{"compound": "Sc3Fe2Si3", "space_group": "Cmcm, No. 63", "method": "PBEsol", "average volume per atom [Å3/atom]": 15.3}
{"compound": "ilmenite-type MgGeO3", "space_group": "R-3, No. 148", "system": "temperature: 300, grain: 20, mass of: Mg, mass: 65.4", "method": "Boltzmann equation in r2SCAN+rVV10, with Mg's mass set to 65.4", "off-diagonal share of the phonon thermal conductivity at 300 K from r2SCAN Boltzmann transport with one atomic species assigned a different mass [%]": 1.89, "four-phonon contribution to the total scattering rate of heat-carrying phonons at 300 K with one element's mass modified (BTE, r2SCAN) [%]": 3.0, "phonon MFP at 50% κL accumulation at 300 K from the r2SCAN BTE with the atomic mass of one element modified [nm]": 74.5, "κL along a at 300 K (BTE, r2SCAN, one element's mass modified) [W m⁻¹ K⁻¹]": 17.32, "κL along b at 300 K (r2SCAN, phonon BTE, modified mass for one element) [W m⁻¹ K⁻¹]": 17.32, "r²SCAN Boltzmann transport lattice thermal conductivity κ_lat along c at 300 K with an artificial mass for one element [W m⁻¹ K⁻¹]": 15.06}
{"compound": "Heusler YCu2In", "space_group": "Fm-3m", "method": "r2SCAN", "width of the hyperbolic energy window [eV]": 0.00, "chroma C*": 10, "L*": 78, "red–green coordinate a*": -7, "b*": 8, "minimum ħω_p over polarizations [eV]": 5.00}
{"compound": "β-ZnB4O7", "method": "r2SCAN", "modulus of elasticity in shear [GPa]": 136, "Young's modulus E [GPa]": 343}
{"compound": "Sr2NbO4", "space_group": "I4/mmm, No. 139", "method": "r2SCAN", "polarization contrast in reflectance at 633 nm [points]": 8, "mean interband contribution to Im ε between 800 and 2500 nm": 1.8, "average C_abs/V of a small sphere in water (λ = 700–1350 nm) [μm² per μm³]": 27.4, "average C_abs/V of a small sphere in water (λ = 400–700 nm) [μm² per μm³]": 4.0}
{"compound": "Hf2Ni2Si3", "space_group": "C2/m, No. 12", "method": "r2SCAN", "E_f [eV atom⁻¹]": -0.64}
{"compound": "IrTe6I3", "space_group": "R-3c, No. 167", "method": "AMSET without the carriers' screening of phonons (r2SCAN's bands fitted to HSE06's, with spin-orbit coupling)", "Seebeck coefficient calculated with AMSET at 600 K and a hole concentration of 10¹⁹ cm⁻³ [μV K⁻¹]": 439, "Fröhlich scattering rate for holes in the pristine material at 600 K [per ps]": 168.1, "fraction of hole scattering due to polar phonons in the pure crystal at 600 K [%]": 82, "electrical conductivity σ computed with AMSET for 10¹⁹ cm⁻³ hole doping at 600 K [S/cm]": 20}
{"compound": "anatase-type ZrO2", "space_group": "I4_1/amd, No. 141", "method": "r2SCANh", "average volume per atom [Å3/atom]": 14.3, "observed": "ZrO2 (P21/c): volume = 11.70 Å³/atom (diffraction)"}
{"compound": "ZrGeO4", "space_group": "I4_1/amd, No. 141", "method": "HSE06", "calculated band-gap energy [eV]": 6.24}
{"compound": "NdGaC", "space_group": "C2/m, No. 12", "method": "r2SCAN", "remark": "4f moments left out", "net magnetization [μB/atom]": 0.00}
{"compound": "Sc3In2Se6", "space_group": "C2/m, No. 12", "method": "r2SCAN+rVV10", "average volume per atom [Å3/atom]": 25.2}
{"compound": "Y3AlO6", "space_group": "Cmc21", "system": "temperature: 300", "method": "Boltzmann equation in the hybrid HSE06", "average lattice thermal conductivity at 300 K from the Boltzmann transport equation (HSE06) [W m⁻¹ K⁻¹]": 4.56, "HSE06 Boltzmann-transport lattice thermal conductivity κl along the poorest-conducting direction at 300 K [W m⁻¹ K⁻¹]": 3.22, "max/min LTC anisotropy at 300 K (DFT-HSE06 + BTE)": 1.83, "HSE06 mean relative line width of the phonon modes at 300 K from the Peierls-Boltzmann equation [%]": 1.99, "HSE06 BTE fraction of phonon thermal conductivity arising from intermode tunneling at 300 K [%]": 10.28}
{"compound": "U3Ni3Sn4 (211) surface", "space_group": "I-43d, No. 220", "method": "r2SCAN", "surface energy σ [J m⁻²]": 1.29}
{"compound": "Ti4N5", "space_group": "I4/m, No. 87", "method": "PBEsol", "phonon-limited electrical resistivity at 300 K in the lowest-resistivity direction [μΩ-cm]": 37.64, "maximum-to-minimum directional resistivity ratio": 1.21, "ρph(77 K) from Ziman's resistivity formula [μΩ-cm]": 3.55, "relative temperature coefficient of the electron-phonon resistivity, d(ln ρ)/dT, at 300 K [% per K]": 0.452, "electron mean free time in the Drude model at 300 K [fs]": 8.3, "ħω_p (PBEsol) [eV]": 3.71}
{"compound": "RaTa8O14", "space_group": "Pbam, No. 55", "method": "AMSET without the carriers' screening of phonons (r2SCAN's bands fitted to HSE06's, with spin-orbit coupling)", "hole mobility at 600 K (AMSET) [cm²/(V s)]": 1, "AMSET power factor S²σ at optimal hole doping at 600 K [μW/(cm K²)]": 1.4, "Seebeck coefficient calculated with AMSET at 600 K and a hole concentration of 10¹⁹ cm⁻³ [μV K⁻¹]": 548, "maximum p-type thermoelectric figure of merit at 600 K (assumed κL)": 0.08, "hole drift mobility along the second-best axis at T = 600 K from AMSET [cm²/(V s)]": 1, "Fröhlich scattering rate for holes in the pristine material at 600 K [per ps]": 256.0}
{"compound": "Mg3NiSi3", "space_group": "C2/m", "method": "r2SCAN", "K0 [GPa]": 86}
{"compound": "Y3Rh4Hg (0001) surface", "space_group": "R-3m, No. 166", "method": "PBEsol", "work function φ [eV]": 4.30}
{"compound": "TaNiB", "space_group": "Cmcm, No. 63", "method": "Ziman's formula (on r2SCAN's electron-phonon coupling, with PBEsol's spin-orbit correction)", "relative increase in electron-phonon resistivity with temperature at 300 K in r²SCAN (spin-orbit correction included, if any) [% per K]": 0.388}
{"compound": "CsAuF4", "space_group": "Immm, No. 71", "method": "PBE0", "static relative permittivity": 6.4}
{"compound": "alpha-TiO", "method": "r2SCAN+DMFT at 600 K with no U on the anions, paramagnetic, from the conductivity under 0.5 eV", "ħω_p (DMFT, σ(ω) integrated from 0 to 0.5 eV) [eV]": 2.55}
{"compound": "hexagonal La2O3", "space_group": "P-3m1, No. 164", "method": "DD-r2SCANH with spin-orbit coupling", "calculated band-gap energy [eV]": 6.05, "observed": "band gap = 5.4 eV"}
{"compound": "NbO(PO4)", "space_group": "P4/n, No. 85", "method": "r2SCAN", "net magnetization [μB/atom]": 0.00}
{"compound": "Hf2ZrCo9 (02-21) surface", "space_group": "R-3m, No. 166", "method": "r2SCAN", "surface energy σ [J m⁻²]": 2.36}
{"compound": "double perovskite Sr2LuBiO6", "system": "temperature: 300, mass of: Sr, mass: 150.4", "method": "Boltzmann equation in the hybrid HSE06, with Sr's mass set to 150.4", "wave-like tunneling fraction of κL at 300 K from the HSE06 Boltzmann transport equation with one element's atomic mass altered [%]": 9.74, "proportion of heat-carrying phonon scattering due to 4-phonon interactions at 300 K (Peierls-Boltzmann equation, HSE06 hybrid functional, one element assigned a different mass) [%]": 10.2, "MFP above which phonons carry half of the heat at 300 K (HSE06 Boltzmann transport, mass of one element altered) [nm]": 49.7, "a-axis lattice thermal conductivity at 300 K (BTE, HSE06, atomic mass of one element modified) [W m⁻¹ K⁻¹]": 3.58, "κL along b at 300 K (BTE, HSE06, one element's mass modified) [W m⁻¹ K⁻¹]": 3.71, "lattice thermal conductivity along the c axis at 300 K (BTE, HSE06) with the atomic mass of one element altered [W m⁻¹ K⁻¹]": 3.66}